Computed values

Compound  Space group  Case  Method  Remark  Result  observed
perovskite CrYO3  -  -  r²SCAN  not the ground state; doubtful: it includes the strain energy of another functional's geometry  E_form -3.21 eV atom⁻¹  -
HfZrGeTiO8  I-4, #82  on the lattice of HfZrGeSiO8  SevenNet-0+D3(BJ) (machine-learned potential)  -  elastic constant C44 55.61 GPa  -
MoNb5C3O3  P3m1, #156  on the lattice of Nb5MoC3N3  GGA-PBEsol  -  calculated energy gap 0.00 eV  -
cubic CdKF3  -  -  HSE  -  calculated energy gap 5.05 eV  -
B2 AlSc  -  +1.2% biaxial strain in the (001) plane  GGA-PBEsol  -  D_calc 3.179 g/cm3; avg. NN distance rNN 2.901 Å; minimum first-shell coordination distance d_min of Al 2.901 Å; d_max from Al to its first coordination shell 2.901 Å; out-of-plane strain normal to (001) -1.689 %  -
Al4Pd3Ag3La2  Amm2, #38  -0.8% biaxial strain in the (100) plane  GGA-PBE  -  cell parameter a 8.979 Å; cell length b 5.381 Å; unit cell dimension c 9.648 Å; D_calc 7.329 g/cm3; avg. NN distance rNN 2.740 Å; minimum first-shell coordination distance d_min of La 3.021 Å  -
2H-NbSe2  -  -  r2SCAN+D3(BJ)  -  elastic constant C33 48.75 GPa; elastic constant C44 7.30 GPa; polycrystalline Poisson's ratio ν (Hill average) 0.287  C33 42 GPa (inelastic neutron scattering), C44 19 GPa
stishovite (SiO2)  P42/mnm, #136  +2.4% shear strain between [100] and [001]  DFT-LDA  without LO-TO splitting  highest-frequency Γ mode without LO–TO splitting 944 cm-1  unstrained SiO2 (P42/mnm): highest zone-centre phonon 966.2 cm⁻¹ (Raman)
WTaSSe3  P3m1, #156  +1.5% biaxial strain in the (0001) plane  revPBE  -  density of states within about 0.2 eV of the Fermi energy 0.443 states/eV per atom  -
SrCaSn2O6  P4/mmm  -  PBE+rVV10L  -  effective mass of electrons 0.21 m_e  -
Zn5AuAgMg5  Pm, #6  -1.5% biaxial strain in the (010) plane, other dimensions held  GGA-PBEsol  doubtful: the average over energy may be far from the value at the Fermi level itself, and can even change the other way  density of states within about 0.4 eV of the Fermi energy 0.324 states/eV per atom  -
In5Ag3  Amm2, #38  -  PET-OMat-S (machine-learned potential)  without LO-TO splitting  highest-frequency Γ mode without LO–TO splitting 156 cm-1  -
GaIn2BiS6  R3, #146  -  HSE06@PBE  -  calculated energy gap 1.62 eV  -
Sb  P63/mmc, #194  -  PBE+D3(BJ)  doubtful  density of states within about 0.4 eV of the Fermi energy 0.455 states/eV per atom  -
ordered Ge0.5Si0.5O2  P2, #3  -  HSE06@PBE  -  calculated smallest direct gap 6.428 eV  -
crednerite MnCuO2  -  -1.5% uniaxial strain along [010]  GGA-PBE  doubtful  density of states within about 0.2 eV of the Fermi energy 0.081 states/eV per atom; spin polarization around the Fermi energy 10.57 %  -
TaVO5  Pm  -  PET-MAD-S 1.6 (machine-learned potential)  -  atomic volume 12.5 Å3/atom  TaVO5 (Pnma): volume 16.19 Å³/atom (diffraction)
BaPd2PAs  P4/mmm  +1% biaxial strain in the (001) plane  MACE-MPA-0 (machine-learned potential)  -  atomic volume 22.0 Å3/atom  -
α-Bi2SeO5  Aem2, #39  -  SevenNet-l3i5+D3(BJ) (machine-learned potential)  -  atomic volume 16.0 Å3/atom  volume 15.91 Å³/atom (293 K, diffraction)
PtS2  P-3m1, #164  +1.6% uniaxial strain along [1-100]  r2SCAN+rVV10  doubtful: it relaxed to a cell whose proportions differ from the given one's by over 8%  softest optical mode frequency at q = 0 (negative if unstable) 300.6 cm-1  -
Al3As2PO12  C2, #5  +1.6% uniaxial strain along [001], other dimensions held  GGA-PBE  doubtful  hole effective mass (harmonic mean over directions) 7.418 m_e  -
ordered Ga0.75Al0.25N  P-43m, #215  +2% biaxial strain in the (001) plane  GFN1-xTB (tight binding)  -  elastic strain energy 4.584 meV/atom; mean in-plane stress σ∥ (positive = tensile) 2.811 GPa  -
ordered InTe0.5Se0.5  R3m, #160  -4.5% biaxial strain in the (0001) plane  PBE0@PBE  -  calculated smallest direct gap 1.814 eV  -
GeBi4Te7  P-3m1, #164  -  r²SCAN  -  effective mass of electrons 0.13 m_e  electron mass 0.27 m_e (298 K, conductivity mass, strongly degenerate n-type, plasma-edge reflectivity)
SnCdO2  P21/m, #11  -  mBJ  -  hole effective mass (harmonic mean over directions) 1.015 m_e  -
ordered Sn0.5Ge0.5Se  -  2D sheet  HSE  doubtful: the k-points may have missed a band edge, or a crossing of bands  calculated energy gap 1.51 eV  -
Nb2YLaO8  C2, #5  +3.38% shear strain between [001] and [010]  HSE06@PBE  -  calculated energy gap 5.73 eV  -
PbTaSe2  P-6m2, #187  -2% uniaxial strain along [11-20]  DFT-LDA  -  density of states within about 0.2 eV of the Fermi energy 0.371 states/eV per atom; Fermi-surface average of vF 5.038 10⁵ m/s; σ (uniaxial, tension positive) -2.719 GPa  -
VPt2Te6  -  sheet  r²SCAN  -  work function Φ 5.10 eV  -
hexagonal graphite (C)  -  -  r2SCAN+rVV10  without LO-TO splitting  highest-frequency Γ mode without LO–TO splitting 1573 cm-1  highest zone-centre phonon 1588 cm⁻¹ (graphite, E1u infrared-active mode, infrared spectroscopy)
TiMg7  P-6m2, #187  -  AM05  -  density of states within about 0.2 eV of the Fermi energy 0.676 states/eV per atom; spin polarization around the Fermi energy 6.61 %; largest single-site spin moment (m_max) 1.191 μB  -
Mg2AsCl  P3m1  +2.4% biaxial strain in the (0001) plane, other dimensions held  GGA-PBEsol  -  elastic strain energy 8.987 meV/atom; mean in-plane stress σ∥ (positive = tensile) 2.517 GPa  -